DFT results

orthorhombic NiAuIn (#74)
functional: DFT-PBEsol
formation enthalpy: -0.1 eV atom⁻¹

tetragonal copper iron sulfide (CuFeS2) (#115)
functional: MS0
remark: doubtful
formation enthalpy: -0.2 eV atom⁻¹
measured: CuFeS2 (I-42d): formation enthalpy = -194 kJ/mol (at 298.15 K, from equilibrium measurements)

trigonal MgNdNi2P2 (#164)
functional: DFT (r2SCAN)
remark: doubtful: it relaxed to a cell whose proportions differ from the given one's by over 8%
formation enthalpy: -1.0 eV atom⁻¹

orthorhombic Ta3ZnN (#63)
functional: DFT-PBEsol
formation enthalpy: -0.6 eV atom⁻¹

Ba2Cl3Br (P-3m1)
functional: RPA@r²SCAN
formation enthalpy: -2.8 eV atom⁻¹

Co8Rh3 (C2/m)
functional: DFT (r2SCAN)
remark: doubtful: it includes the strain energy of another functional's geometry
formation enthalpy: 0.0 eV atom⁻¹

orthorhombic ScO3 (#63)
functional: DFT-PBEsol
formation enthalpy: -2.1 eV atom⁻¹

orthorhombic SmAgGe (#36)
functional: DFT-PBEsol
formation enthalpy: -0.6 eV atom⁻¹

cubic TiTaMn4 (#216)
functional: SOGGA
formation enthalpy: -0.3 eV atom⁻¹

RbLiPtF6 (P312)
functional: DFT (LDA)
formation enthalpy: -2.3 eV atom⁻¹

trigonal BaFeSO6 (#149)
functional: DFT (r2SCAN)
formation enthalpy: -1.7 eV atom⁻¹

Ba3SnS4 (Pmm2)
functional: DFT (r2SCAN)
formation enthalpy: -1.9 eV atom⁻¹

hexagonal Hf2ZrV3N6 (#189)
functional: hybrid DFT (HSE06)
remark: doubtful: it includes the strain energy of another functional's geometry
formation enthalpy: -1.2 eV atom⁻¹

monoclinic MoW3Te8 (#8)
functional: HSE06+D3(BJ)
remark: doubtful: it includes the strain energy of another functional's geometry
formation enthalpy: -0.2 eV atom⁻¹

tetragonal Rb2FeF5 (#123)
functional: DFT-PBEsol
formation enthalpy: -2.6 eV atom⁻¹

trigonal W2MoTiTe8 (#156)
functional: mBEEF
remark: doubtful: it includes the strain energy of another functional's geometry
formation enthalpy: -0.3 eV atom⁻¹

orthorhombic BeHg2SeTe2 (#44)
functional: DFT (r2SCAN)
formation enthalpy: -0.3 eV atom⁻¹

tetragonal YRh2AlGe (#129)
functional: DFT (r2SCAN)
formation enthalpy: -1.0 eV atom⁻¹

orthorhombic SrGeOSe2 (#19)
functional: DFT-PBEsol
formation enthalpy: -1.5 eV atom⁻¹

monoclinic CCl3F3Si (#12)
functional: DFT (LDA)
remark: doubtful: it includes the strain energy of another functional's geometry
formation enthalpy: -1.6 eV atom⁻¹

cubic NaBaZnBi (#216)
functional: DFT (r2SCAN)
formation enthalpy: -0.5 eV atom⁻¹

orthorhombic InNi4 (#71)
functional: BEEF-vdW
remark: doubtful: it includes the strain energy of another functional's geometry
formation enthalpy: 0.0 eV atom⁻¹

monoclinic Mo4Pd5Pt3 (#5)
functional: SOGGA
formation enthalpy: -0.3 eV atom⁻¹

Ti2MnIr2PdIn2 (P-4m2)
functional: DFT-PBEsol
formation enthalpy: -0.5 eV atom⁻¹